DFT results

crystal	symmetry	case	functional	remark	volume per atom [A^3/atom]	lab value
KScBi2O6	R3	-	r2SCAN	-	15.0	-
Ca2FeO3Cl	P4/nmm	+1% biaxial strain in the (001) plane	SevenNet-l3i5 (machine-learned potential)	-	15.1	unstrained Ca2FeO3Cl (P4/nmm): volume = 14.44 Å³/atom (diffraction)
NiCo₂Fe₅	I4/mmm, no. 139	biaxial ε∥ = -1%, (001) plane	PET-OMat-S (machine-learned potential)	-	11.4	-
Cd₂SnPb₃Te₆	P3m1, no. 156	-	PBEsol	-	30.8	-
CuAu₂	Cmcm, no. 63	biaxial ε∥ = -1%, (001) plane	r2SCAN	-	15.6	-
Ga₉Mn₃Y	C2/m, no. 12	uniaxial strain ε = +3% along [001]	PET-OMat-S (machine-learned potential)	-	16.2	-
V3Se2Te4	P3m1	no spin	rev-vdW-DF2	-	23.5	-
HfPo	P6₃/mmc, no. 194	-	r2SCAN	-	25.8	volume = 23.95 Å³/atom (diffraction)
B4P3As	R3m	-	PET-OMat-S+D3(BJ) (machine-learned potential)	-	11.9	-
CuAlPt₂W₂	P2₁/m, no. 11	biaxial ε∥ = -2%, (001) plane	r2SCAN	-	14.4	-
stannite ZnCu₂SiTe₄	-	biaxial ε∥ = +2.4%, (001) plane	optB88-vdW	-	28.6	-
Hg₆MgTe₇	R3m, no. 160	-	r2SCAN	-	35.3	-
LuCu6S8	Fm-3m	-	PBEsol	-	21.7	-
Bi₄Hf₅	I4/m, no. 87	biaxial ε∥ = +0.8%, (001) plane	HSE06	-	26.4	-
Cd₃Be₂SSe₄	I4̄m2, no. 119	biaxial ε∥ = +1.5%, (001) plane	r2SCAN	-	23.4	-
MgLa2	I4/mmm	at 3 GPa	BEEF-vdW	-	30.7	-
ZnCo₂W	P4/mmm, no. 123	biaxial ε∥ = -1.6%, (001) plane	SevenNet-l3i5 (machine-learned potential)	doubtful: it relaxed to a cell whose proportions differ from the given one's by over 8%	12.4	-
C₃₂H₂₂Br₂O₂	P1̄, no. 2	-	r2SCAN+D3(BJ)	-	10.2	volume = 10.48 Å³/atom (153 K, diffraction)
Hg₄MgSTe₄	Imm2, no. 44	-	PET-OMAD-S (machine-learned potential)	-	32.1	-
SnGaAlZnLa	P4mm, no. 99	-	r2SCAN	-	22.1	-
Fe₂Cu₂TeO₆	C2/m, no. 12	-	HSE06	-	11.8	-
SnFeNa₂S₄	Fmm2, no. 42	-	PBEsol	-	24.4	-
Pb₂CuBa	Cmcm, no. 63	-	PBEsol	-	28.6	-
InAl₄P₂Sb₃	Imm2, no. 44	uniaxial strain ε = -0.75% along [001]	r2SCAN	-	26.5	-
Ni₄Pt₄RuFe	P4mm, no. 99	-	HSE12s	doubtful	13.8	-
W₅NbMo₂	Cmmm, no. 65	-	PET-MAD-S 1.6 (machine-learned potential)	-	16.1	-
Au₂Pd₆Re	C2/m, no. 12	biaxial ε∥ = +0.5%, (010) plane	r2SCAN	-	15.4	-
Sn₃Sr₈GeP₈	P1, no. 1	-	PBEsol	-	26.6	-
PdNi₁₁V₂Ca₂	I4/mmm, no. 139	under an applied pressure of 2 GPa	r2SCAN	-	12.4	-
LaPd4Ga	Cmmm	-	PET-OMat-S (machine-learned potential)	-	18.6	-
TiHf3S6Se2	R-3m	-	PET-OMAD-S (machine-learned potential)	-	21.8	-
LaCu2Ga	P63/mmc	-	SevenNet-0 (machine-learned potential)	doubtful: it relaxed to a cell whose proportions differ from the given one's by over 8%	19.3	-